Calculated properties

crystal & symmetry & case & functional & average volume per atom [Å³ per atom] & measured \\
\hline
trigonal ordered MoSe1.5Te0.5 & P3m1, No. 156 & -0.75% uniaxial deformation along [0001] & DFT (LDA) & 21 & - \\
Pd2Ge & P63/mmc & at 10 GPa & PET-OMat-S (machine-learned potential) & 14 & - \\
hexagonal Cr2SbTe & P-6m2, No. 187 & ε_biax = +2.4% in the (0001) plane & DFT-PBEsol & 21 & - \\
hexagonal ZrZnP & P-62m, No. 189 & +1.2% uniaxial deformation along [0001] & PET-MAD-S 1.6 (machine-learned potential) & 16 & - \\
rhombohedral ordered Sn0.2Ge0.8S0.6Te0.4 & R3m, No. 160 & -4.5% uniaxial deformation along [1-100] & rev-vdW-DF2 & 24 & - \\
eta-Cu2In & P63/mmc, No. 194 & external pressure of 2.5 GPa & DFT-r2SCAN & 15 & - \\
trigonal InScO3 & P3m1, No. 156 & - & DFT-PBEsol & 12 & - \\
monoclinic In4AuSb5 & Cm, No. 8 & - & DFT (LDA) & 33 & - \\
CuPt-ordered In0.5Ga0.5Sb & R3m, No. 160 & -1% uniaxial deformation along [11-20] & PET-OMat-S (machine-learned potential) & 33 & - \\
ZrTaN2 & P-6m2 & at 2 GPa & PET-MAD-S 1.6 (machine-learned potential) & 11 & - \\
wurtzite aluminum antimonide & - & ε_biax = +1% in the (0001) plane & SevenNet-l3i5 (machine-learned potential) & 31 & unstrained AlSb (F-43m): volume = 28.86 Å³/atom (diffraction) \\
monoclinic In4BP5 & Cm, No. 8 & ε_biax = +1% in the (001) plane & GFN1-xTB (tight binding) & 23 & - \\